First-principles data

HSE06 run on Br3 Zn1 in C2, using the CdBr3 cell parameters (remark: doubtful: it relaxed to a cell whose proportions differ from the given one's by over 8%; without LO-TO splitting) finished: highest optical phonon frequency at Γ = 217 cm⁻¹
PBEsol run on As1 Ga3 P3 Sb1 in R3m (remark: without LO-TO splitting) finished: highest optical phonon frequency at Γ = 362 cm⁻¹
PET-OMat-S+D3(BJ) (machine-learned potential) run on InN in F-43m (remark: without LO-TO splitting) finished: highest optical phonon frequency at Γ = 448 cm⁻¹; vs experiment: InN (F-43m): highest zone-centre phonon 457 cm⁻¹ (film, Raman scattering)
PBEsol run on Ba2Au in P-3m1 (remark: without LO-TO splitting) finished: highest optical phonon frequency at Γ = 90 cm⁻¹
HSE06 run on Cd1 In2 S4 in I4/m (remark: without LO-TO splitting) finished: highest optical phonon frequency at Γ = 344 cm⁻¹; vs experiment: Cd1 In2 S4 (spinel, Fd-3m): highest zone-centre phonon 374 cm⁻¹ (76 K, A1g, Raman)
r²SCAN+D3(BJ) run on Al1 Li1 Se4 Zn2 in I-4 (remark: without LO-TO splitting) finished: highest optical phonon frequency at Γ = 397 cm⁻¹
PBEsol run on Hf1 Mn1 O3 in R-3, using the MnPtO3 cell parameters (remark: without LO-TO splitting) finished: highest optical phonon frequency at Γ = 665 cm⁻¹
PBEsol run on RhAsSe in P213 (remark: without LO-TO splitting) finished: highest optical phonon frequency at Γ = 277 cm⁻¹
r2SCAN run on NiAg2In in I4/mmm, on the lattice of AuAg2In (remark: without LO-TO splitting) finished: highest optical phonon frequency at Γ = 129 cm⁻¹
r2SCAN run on Au2 Bi1 Ge2 Sb1 in Pm, under uniaxial strain of +1% in the [001] direction, other dimensions fixed (remark: without LO-TO splitting) finished: highest optical phonon frequency at Γ = 145 cm⁻¹
PBEsol run on ordered Cs0.5Rb0.5LaO2 in P-6m2 (remark: without LO-TO splitting) finished: highest optical phonon frequency at Γ = 425 cm⁻¹
HSE12 run on hexagonal diamond Si in P63/mmc, -1% uniaxial strain along [0001] (remark: without LO-TO splitting) finished: highest optical phonon frequency at Γ = 537 cm⁻¹; vs experiment: unstrained Si (4-layer polytype, P63/mmc): highest zone-centre phonon 516 cm⁻¹ (powder, Raman at room temperature)